First-principles data

compound & space group & system & method & remark & result & measured \\
\hline
BN9 & R3, rhombohedral & - & r2SCAN+D4 & - & energy of formation 0.41 eV/atom & - \\
platinum gold telluride PtAuTe3 & R3m, rhombohedral & no spin & optB86b-vdW & - & density 9.69 g/cm³; states at Fermi level 0.371 per eV per atom & - \\
intermetallic NaCa3Cd4 & P4/mmm, tetragonal & - & GGA-PBEsol & - & phonon-limited resistivity at 300 K along the best direction 21.91 μΩ cm; ratio of the highest to the lowest resistivity by direction 1.04; phonon-limited resistivity at 77 K by Ziman's formula 5.10 μΩ cm; rise of the phonon-limited resistivity with temperature at 300 K 0.34 % per K; Drude lifetime of the electrons at 300 K 6.7 fs; plasma energy in PBEsol 5.72 eV & - \\
Na2LiPO4 & I-4, tetragonal & - & r2SCAN+rVV10 & - & density 2.71 g/cm³; energy above competing phases 19 meV/atom; cohesive energy 4.81 eV/atom & - \\
molybdenum nickel aluminum boride Mo4Ni3Al5B4 & Pmmm, orthorhombic & - & r²SCAN & - & volume 11.5 Å³/atom & - \\
NbSeBr & R3m, rhombohedral & - & r2SCAN+D4 & - & holes' least distance to the next band, among the states near their edge 0.09 eV; hole mass in the lightest direction 5.09 mₑ; hole mass in the heaviest direction 14.54 mₑ; holes' distance to the next band at their edge 0.33 eV; distance from the electrons' edge to the other spin's 0.17 eV; distance from the holes' edge to the other spin's 0.25 eV & - \\
intermetallic SrPd2 & P6_3/mmc, hexagonal & - & r²SCAN & - & share of sunlight that a flat surface absorbs 46 %; plasmonic quality −ε1/ε2 at 633 nm 0.00; reflectance at 633 nm 52 %; transmittance of daylight through a film 10 nm thick 26 %; contrast of the reflectance between polarisations at 633 nm 12 points; ratio of the second-greatest to the greatest of the three principal plasma energies 1 & - \\
Hg3Ge2O5 & C2 & - & HSE & - & calculated least direct gap 2.26 eV & - \\
Ho3Mg2C2N2 & R-3m & - & a learned potential, on a structure that the potential relaxed and DFT didn't & - & volume by a learned potential, on a structure that it relaxed and DFT didn't 14.26 Å³ per atom; formation energy by a learned potential, on a structure that it relaxed and DFT didn't -0.793 eV per atom; energy above rivals by a learned potential, on a structure that it relaxed and DFT didn't 183 meV per atom & - \\
NbTeI & R3m, rhombohedral & - & r2SCAN+rVV10 & - & energy of formation -0.56 eV/atom & - \\
cerium beryllium boride CeBeB & P-62m, hexagonal & - & r²SCAN & - & lowest plasma frequency of any direction 1.80 eV; highest plasma frequency of any direction 2.47 eV; root-mean-square Fermi velocity 1.46 10⁵ m/s; resistivity times mean free path 18.9 10⁻¹⁶ Ω m²; resistivity times mean free path, along the best axis 13.0 10⁻¹⁶ Ω m²; resistivity times mean free path, along the worst axis 24.4 10⁻¹⁶ Ω m² & - \\
CaAlBS4 & I-4, tetragonal & - & r²SCAN & - & shear modulus 33.2 GPa; Young's modulus 81.6 GPa & - \\
lithium lanthanum iodide LiLa3I4 & P3m1, trigonal & - & r2SCAN+rVV10 & - & energy of formation -1.26 eV/atom & - \\
intermetallic Li2ScCuAl4 & P4/mmm, tetragonal & - & GGA-PBE & - & density 3.01 g/cm³; energy above competing phases 72 meV/atom; cohesive energy 3.33 eV/atom; states at Fermi level 0.43 per eV per atom & - \\
potassium iodide KI & Pm-3m, cubic & - & vdW-DF3-opt2 & - & energy of formation -1.48 eV/atom & KI (Fm-3m): formation enthalpy = -327.9 kJ/mol (compiled standard enthalpy) \\
YGe2Br6F & P-6m2, hexagonal & - & r2SCAN+rVV10 & - & density 4.04 g/cm³; energy above competing phases 253 meV/atom; cohesive energy 3.48 eV/atom & - \\
yttrium nickel silicide YNiSi & Pnma, orthorhombic & - & r²SCAN & - & net moment 0.00 μB/atom & - \\
CuSi2P3 & Cc & - & a calculation of effective masses (r2SCAN on HSE06's structure, without spin-orbit coupling) & - & hole mass in the lightest direction 0.28 mₑ; hole mass in the heaviest direction 6.82 mₑ; holes' distance to the next band at their edge 0.88 eV; electrons' least distance to the next band, among the states near their edge 0.69 eV; holes' least distance to the next band, among the states near their edge 0.23 eV; distance from the electrons' edge to the other spin's 0.00 eV & - \\
CaCuScS3 & Cmcm & - & r²SCAN & - & electronic permittivity by r2SCAN 7.20 & - \\
sodium gold selenide NaAuSe & Cmcm, orthorhombic & - & r²SCAN & without LO-TO splitting & top optical phonon 228 cm-1 & - \\
scandium indium oxide ScInO2 & R-3m, rhombohedral & - & r2SCAN+rVV10 & - & bulk modulus 135 GPa & - \\
HgICl & I2_12_12_1, orthorhombic & - & r2SCAN+rVV10 & - & net moment 0.00 μB/atom & - \\
lithium platinum antimonide Li2PtSb & F-43m, cubic & - & r²SCAN & - & volume 15.7 Å³/atom & - \\
Zn2SeS & P-4m2 & - & HSE & - & volume 21.5 Å³/atom & - \\
bismuth cadmium palladium oxide Bi2CdPdO6 & R3, rhombohedral & - & vdW-DF3-opt2 & - & density 8.80 g/cm³; energy above competing phases 38 meV/atom & - \\
intermetallic HfTiNbAl & F-43m, cubic & - & a learned potential, which relaxed it where DFT didn't & - & volume, as a learned potential alone relaxes it 18.04 Å³ per atom; formation energy, as a learned potential alone relaxes it -0.147 eV per atom; energy above rivals, as a learned potential alone relaxes it 110 meV per atom & - \\
wurtzite BeO & P63mc & - & PBEsol, at 300 K with vibrations & - & volume at 300 K with vibrations by PBEsol 6.98 Å³ per atom & volume = 6.90 Å³/atom (diffraction) \\
BaGe(BO3)2 & R-3, rhombohedral & compare: mixture & DFT-LDA & - & volume in LDA 11.31 Å³ per atom; formation energy in LDA -2.695 eV per atom & - \\
layered LiFeO2 & R-3m, rhombohedral & - & r2SCAN+U & - & energy of formation -1.92 eV/atom & LiFeO2 (cubic, Fm-3m): formation enthalpy = -769 kJ/mol (298 K) \\
palladium thallium selenide Pd3Tl2Se2 & R-3m, rhombohedral & - & GGA-PBE & - & net moment 0.00 μB/atom & - \\
intermetallic HfZrRh & Fmmm, orthorhombic & - & r²SCAN & - & density 10.51 g/cm³; energy above competing phases 40 meV/atom; cohesive energy 6.42 eV/atom; states at Fermi level 1.13 per eV per atom & - \\
ordered TlHg0.5Zn0.5S2 & P3m1, trigonal & - & r2SCAN+rVV10 & - & hole mass in the heaviest direction 1.05 mₑ; holes' distance to the next band at their edge 0.53 eV; electrons' least distance to the next band, among the states near their edge 1.51 eV; holes' least distance to the next band, among the states near their edge 0.32 eV; mean mass of the heavier carrier 0.69 mₑ; contrast between the electrons' and the holes' directions 1.3 & - \\